DFT results

DFT-r2SCAN run on Li2TiTeO6 (space group Pnn2, no. 34) finished: magnetic moment = 0.00 μB per atom
DFT-r2SCAN run on RaAg2S2 (space group P-3m1, no. 164) finished: electronic permittivity = 6.48, lowest optical vibration = 48 cm⁻¹, highest vibration at Γ, with the longitudinal shift = 257 cm⁻¹, frequency of Ag in step with its own copies = 64 cm⁻¹
DFT-HSE06 run on NaSbF6 (space group Fm-3m, no. 225) finished: calculated least direct gap = 7.74 eV
DFT-r2SCAN run on Na2HgS2 (space group Ibam) finished: formation energy = -0.84 eV per atom
DFT-r2SCAN run on VSiAs (space group I4mm, no. 107) finished: volume = 13.6 Å³ per atom
r2SCAN+rVV10 run on K2TaNbO6 (space group R3m, no. 160) finished: formation energy = -2.90 eV per atom
DFT-r2SCAN run on ThOBr2 (space group P6_3/mmc, no. 194) finished: static dielectric constant = 12.2
DFT-HSE06 run on ZnCN2 (space group R-3m, no. 166) finished: calculated band gap = 3.43 eV; vs observed: ZnCN2 (I-42d): band gap = 4.32 eV (indirect gap)
DFT-HSE06 run on Li3Zn3PS3 (space group Cmc2_1, no. 36) finished: formation energy = -0.91 eV per atom
DFT-r2SCAN run on Pb2SnO4 (space group P4_2/mbc, no. 135) finished: volume = 17.6 Å³ per atom
DFT-r2SCAN run on D03 LaMg3 finished: density = 3.33 g/cm³, energy above competing phases = -24 meV/atom, cohesive energy = 2.42 eV/atom, states at Fermi level = 0.47 per eV per atom
phonons alone in r2SCAN, at 300 K run on CaNiPN (space group P4/nmm, no. 129) finished: mean free path of electrons at 300 K in r2SCAN = 6.1 nm
DFT-r2SCAN run on Pt4ZnInSi (space group P4/mmm, no. 123) finished: volume = 15.7 Å³ per atom
DFT-r2SCAN run on Ba2YbPt2 (space group P-3m1, no. 164) finished: density = 7.54 g/cm³, cohesive energy = 4.35 eV/atom, states at Fermi level = 0.942 per eV per atom
the Bethe-Salpeter equation (on r2SCAN's bands) run on GaB2F7 (space group P1, no. 1) finished: binding energy of the lowest singlet exciton by the Bethe-Salpeter equation = 1.898 eV, height of the first bright exciton above the lowest singlet = 0.000 meV, total oscillator strength of the first bright exciton = 5.26 per nm³, best-polarised oscillator strength of the first bright exciton = 15.8 per nm³, height of the lowest singlet exciton above the lowest triplet = 2541.7 meV
r2SCAN+rVV10 run on TiVO2(OH)4 (space group C2, no. 5) finished: magnetic moment = 0.00 μB per atom